DFT (PBEsol) predicts that A15 Nb$_{3}$Si in Pm$\bar{3}$n, #223 (+1.2% biaxial strain in the (111) plane) has a V/N of 16.3 Å^3/atom. In experiments on unstrained Nb3Si (Pm-3m), the volume is 18.79 Å³/atom (diffraction).